{"compound": "AgAu3In", "space_group": "C2/c", "method": "vdW-DF-cx", "energy of formation [eV per atom]": -0.1}
{"compound": "BaMg5Ga2", "space_group": "Immm", "method": "GGA-PBEsol", "density of states within about 0.4 eV of the Fermi level [states/eV per atom]": 0.416}
{"compound": "tetradymite-type Sb2SeTe2", "space_group": "R-3m", "system": "Al substituting for Sb, 7.14% Al", "method": "HSE", "calculated widest gap near the Fermi level [eV]": 0.767, "calculated gap between filled and empty levels [eV]": 0.767, "experiment": "undoped Sb2SeTe2 (R-3m): band gap = 0.34 eV (296 K, optical transmission)"}
{"compound": "CoPtSe4", "space_group": "No. 12", "system": "atomically thin sheet, layer count 1", "method": "SG4", "work function [eV]": 5.3}